crystal  symmetry  method  incompressibility [GPa]  measured
monoclinic Nb₁₅C₈Sb  Cm  DFT (r2SCAN)  203  -
orthorhombic LiYNi₂Ge₂  Pmc2₁  DFT (r2SCAN)  101  -
triclinic Sn₂Ge₂O₇  P1̄  DFT (r2SCAN)  84  -
Y4AsSe3  I4/mmm  DFT (r2SCAN)  83  -
orthorhombic Sr₆Co₄O₁₃  Cmmm  DFT (r2SCAN)  118  -
monoclinic InAsSe  Pm  r2SCAN+rVV10  23  -
monoclinic Hg₃TeS₂  Cc  r2SCAN+rVV10  53  -
triclinic InSe₃  P1  DFT (r2SCAN)  13  -
orthorhombic NbRhGe  Pnma  DFT (r2SCAN)  221  -
monoclinic Mn₆Co₅Ga  Cm  DFT (r2SCAN)  162  -
orthorhombic thorium monosilicide  Pnma  r2SCAN+rVV10  101  -
CuPt-ordered GaAlAs₂  R3m  DFT (r2SCAN)  75  -
monoclinic Y₅Mo₂O₁₂  C2/m  DFT (r2SCAN)  171  -
GaTe  R-3m  r2SCAN+D4  25  GaTe (C2/m): bulk modulus 36.1 GPa (high-pressure diffraction)
orthorhombic La₃NiZn₃  Cmcm  DFT (r2SCAN)  52  -
monoclinic Ti₆C₅  C2/m  DFT (r2SCAN)  215  -
monoclinic tetraphosphorus hexasulfide  P2₁/m  r2SCAN+rVV10  12  -
tetragonal BaZnAsF  P4/nmm  DFT (r2SCAN)  55  bulk modulus 56 GPa (powder, synchrotron XRD in a diamond anvil cell to 17.5 GPa)
orthorhombic RbCd₂Cl₅  Cmcm  r2SCAN+rVV10  24  -
orthorhombic Mg₃CdSe₄  Pmn2₁  DFT (r2SCAN)  50  -
cubic Co₃Ir  Pm3̄m  DFT (r2SCAN)  225  -
TiNb2Mo  F-43m  DFT (r2SCAN)  178  -
Ni2In-type Zr₂Al  -  DFT (r2SCAN)  107  -
tetragonal MgHf₃N₄  I4/mmm  r2SCAN+rVV10  260  -